| Formula | Symmetry | Case | lab value | Method | Remark | Result |
|---|---|---|---|---|---|---|
| HfZr$_2$N$_3$ | #139 | - | - | PBEsol | - | density of states N(E) averaged over approximately E$_F$ ± 0.2 eV 0.315 states/eV per atom |
| α-quartz SiO2 | P3221 | - | volume = 12.56 Å³/atom (diffraction) | r2SCAN | - | mean atomic volume 12.6 Å³ per atom |
| EuCoZn$_{12}$ | #226 | - | - | PBE+U | - | maximum local spin moment 6.740 Bohr magnetons |
| MoP | #187 | - | - | PBE | - | density of states N(E) averaged over approximately E$_F$ ± 0.2 eV 0.413 states/eV per atom; mean Fermi velocity ⟨v$_F$⟩ 5.928 10⁵ m/s |
| weberite-type Y$_3$TaO$_7$ | #20 | +3% biaxial strain in the (001) plane | - | HSE06@PBE | - | theoretical bandgap 5.47 eV |
| AlB$_2$P$_3$ | #63 | - | - | rev-vdW-DF2 | - | mean atomic volume 17.9 Å³ per atom |
| cubic perovskite PbHfO$_3$ | - | - | - | PBEsol | - | polycrystalline shear modulus in the Voigt-Reuss-Hill approximation 90.86 GPa; Young's modulus E in the Hill approximation 233.3 GPa; elastic modulus C$_{11}$ 359.1 GPa; elastic modulus C$_{12}$ 90.18 GPa; elastic modulus C$_{44}$ 69.56 GPa |
| BaCu$_2$S$_3$ | #63 | - | - | PBE | - | density of states N(E) averaged over approximately E$_F$ ± 0.4 eV 0.716 states/eV per atom |
| PtFe | #123 | - | PtFe (tetraferroplatinum, tetragonal, P4/mmm): density = 15.16 g/cm³ | PBEsol | - | theoretical density 15.79 g cm⁻³; mean nearest-neighbor separation 2.540 Å; lattice parameter a 2.797 Å; c lattice constant 10.12 Å; ⟨d$_{NN}$⟩ (Pt site, 12-fold coordination) 2.754 Å |
| MoSSe | #187 | +1% biaxial strain in the (0001) plane | - | LDA | - | electron band mass 0.58 m0 |
| InAl$_3$C$_3$ | #187 | +1% uniaxial strain along [0001] | - | LDA | - | mean atomic volume 13.3 Å³ per atom |
| TiVSe$_2$Te$_2$ | - | 2D slab, +2% biaxial strain in its plane | - | PW91 | - | density of states N(E) averaged over approximately E$_F$ ± 0.2 eV 0.508 states/eV per atom; spin polarization P close to the Fermi level 58.22 %; maximum local spin moment 1.224 Bohr magnetons |
| LiSbO$_2$ | #51 | +3% biaxial strain in the (001) plane | - | PET-OMAD-S+D3(BJ) (machine-learned potential) | doubtful: it relaxed to a cell whose proportions differ from the given one's by over 8% | E(ε) − E(0) 9.064 meV atom⁻¹; average of the two in-plane principal stresses (tension taken as positive) 4.802 GPa |
| Na$_3$BiO$_4$ | #121 | - | - | LDA | - | bulk modulus B$_0$ 51 GPa |
| ordered Cd$_{0.5}$Zn$_{0.5}$Se | #115 | - | - | PBE+D4+SOC | without LO-TO splitting | highest optical phonon frequency at Γ 202 cm^-1 |
| InBC | P-6m2 | - | - | r2SCAN | doubtful | density of states N(E) averaged over approximately E$_F$ ± 0.2 eV 0.241 states/eV per atom |
| Ru$_2$PtNi | #123 | +1.2% uniaxial strain along [100] | - | PBEsol | - | density of states N(E) averaged over approximately E$_F$ ± 0.2 eV 1.645 states/eV per atom; mean Fermi velocity ⟨v$_F$⟩ 3.067 10⁵ m/s; E(ε) − E(0) 1.605 meV atom⁻¹; σ (uniaxial, tension positive) 3.636 GPa |
| LiIr$_6$P$_4$ | #187 | - | - | WC | - | density of states N(E) averaged over approximately E$_F$ ± 0.4 eV 0.406 states/eV per atom |
| VCr$_4$SiC | #36 | - | - | PBE | - | maximum local spin moment 0.010 Bohr magnetons |
| Sn$_4$Ge$_7$Si | #156 | +2.25% shear strain between [0001] and [11-20] | - | PET-OMAD-S (machine-learned potential) | - | E(ε) − E(0) 0.970 meV atom⁻¹; shear component of the stress tensor 0.517 GPa |
| CrTaTe4 | - | sheet | - | r2SCAN | - | theoretical bandgap 0.00 eV |
| K4CuFeF8 | P4/mmm | - | - | PBE+U | - | lattice parameter a 4.195 Å; c lattice constant 13.06 Å |
| TiSn2PtSe8 | C2/m | - | - | PBEsol | - | formation energy from the elements -0.51 eV atom⁻¹ |
| TiSi$_2$O$_6$ | #21 | P2 order with 33% unlike pairs | - | MACE-MPA-0 (machine-learned potential) | - | mean atomic volume 15.9 Å³ per atom |